formula & symmetry & system & functional & remark & result & lab value \\
\hline
Sr$_2$RuNbO$_6$ & No. 87 & -3% axial strain along [110] at fixed cross-section & PBEsol & - & D(E) averaged from about 0.2 eV below to about 0.2 eV above E$_F$ 0.328 states/eV per atom; spin polarisation in the vicinity of the Fermi level -70.68 %; maximum site-projected spin moment 0.740 μB; E$_{strain}$ 13.44 meV atom⁻¹; uniaxial tensile stress (negative in compression) -11.78 GPa & - \\
InGaAl2N4 (indium gallium aluminum nitride) & P-42m & +1% [100] uniaxial strain & PBE & - & c-axis length 4.576 Å; calculated density 5.021 g cm⁻³; mean nearest-neighbour (NN) spacing 1.962 Å; smallest first-neighbour distance of gallium 1.995 Å; maximum first-shell bond length around gallium 1.995 Å; mean transverse normal strain -0.348 % & - \\
HgZnSeTe & No. 160 & [0001] axis strained uniaxially by -3% & PBE & - & E$_{strain}$ 5.461 meV atom⁻¹; uniaxial tensile stress (negative in compression) -1.913 GPa & - \\
tetracobalt nitride (Co$_4$N) & No. 221 & +2.4% axial strain along [111] at fixed cross-section & SevenNet-l3i5 (machine-learned potential) & - & E$_{strain}$ 4.700 meV atom⁻¹; uniaxial tensile stress (negative in compression) 5.945 GPa & - \\
ordered CdS$_{0.25}$Se$_{0.75}$ & No. 156 & - & r²SCAN & - & ΔH$_f$ -0.8 eV per atom & - \\
Hg2Cd2O3S & P4/mmm & - & PBEsol & - & ΔH$_f$ -0.5 eV per atom & - \\
sodium tellurate(IV) (Na$_2$TeO$_3$) & No. 28 & [100] axis strained uniaxially by -0.75% & RPBE & - & m$_e$* 0.94 m₀ & - \\
CuPt-ordered GaP$_{0.5}$As$_{0.5}$ & No. 160 & [0001] axis strained uniaxially by +0.8% & r²SCAN & - & theoretical direct band gap 1.171 eV & GaP0.5As0.5 (alloy, F-43m): smallest direct gap 2.04 eV (polycrystal, 1e+17 carriers per cm³, 300 K, electroreflectance) \\
BaSrCrO$_3$ & No. 44 & 3 GPa & PBE & - & D(E) averaged from about 0.2 eV below to about 0.2 eV above E$_F$ 0.303 states/eV per atom; spin polarisation in the vicinity of the Fermi level 55.25 %; maximum site-projected spin moment 2.774 μB & - \\
Cs$_4$CrPtF$_{12}$ & No. 166 & - & PBE & - & maximum site-projected spin moment 1.611 μB & - \\
In2YAl3N6 & Cm & +1% biaxial strain in the (001) plane & PET-OMat-S (machine-learned potential) & - & E$_{strain}$ 2.117 meV atom⁻¹; average of the two in-plane principal stresses (tension taken as positive) 2.479 GPa & - \\
ordered Al$_{0.75}$Ga$_{0.25}$Bi & No. 215 & +1% biaxial strain in (001), no Poisson relaxation & HSEsol & - & theoretical direct band gap 0.169 eV & - \\
ordered MoS$_{0.5}$Se$_{1.5}$ & No. 164 & biaxially strained by -1.6% in the (0001) plane & PBE+D3(BJ) & - & mean atomic volume 19 Å^3/atom & - \\
potassium bromide (KBr) & No. 221 & - & HSE06 & - & theoretical direct band gap 5.488 eV & KBr (Fm-3m): band gap 7.4 eV \\
MgCdSn$_2$O$_4$ & No. 99 & - & LDA & doubtful: it includes the strain energy of another functional's geometry & ΔH$_f$ -1.5 eV per atom & - \\
La3LuO6 & Cm & - & PBE & doubtful & m$_e$* 1.61 m₀ & - \\
Fe$_3$Co$_2$Ni & No. 123 & - & LDA & - & ΔH$_f$ 0.1 eV per atom & - \\
ZnSnS$_2$ & No. 99 & - & r²SCAN & doubtful & D(E) averaged from about 0.2 eV below to about 0.2 eV above E$_F$ 0.107 states/eV per atom & - \\
Ge3Si13 & Pm & -1.5% biaxial strain in the (001) plane & PBE & doubtful: the k-points may have missed a band edge, or a crossing of bands & theoretical E$_{gap}$ 0.5 eV & - \\
ordered Hf$_{2.5}$Zr$_{2.5}$Pt$_3$ & No. 38 & - & PBEsol & - & D(E) averaged from about 0.4 eV below to about 0.4 eV above E$_F$ 0.955 states/eV per atom & - \\
ordered Mg$_{0.75}$Hg$_{0.25}$ & No. 221 & - & PBE & - & mean atomic volume 22 Å^3/atom & Mg0.75Hg0.25 (R32): volume 21.68 Å³/atom (diffraction) \\
ScTaS$_2$ & No. 164 & +4.5% biaxial strain in (11-20), no Poisson relaxation & PBE & - & E$_{strain}$ 60.35 meV atom⁻¹; average of the two in-plane principal stresses (tension taken as positive) 12.16 GPa & - \\
In2SeS & - & sheet, +2.4% uniaxial strain along a shortest lattice vector & PBE+D3 & doubtful & VBM depth below vacuum 6.1 eV & - \\
Pb$_5$C$_2$Ge$_3$ & No. 119 & - & PET-OMAD-S (machine-learned potential) & - & stiffness matrix element C44 20.99 GPa & - \\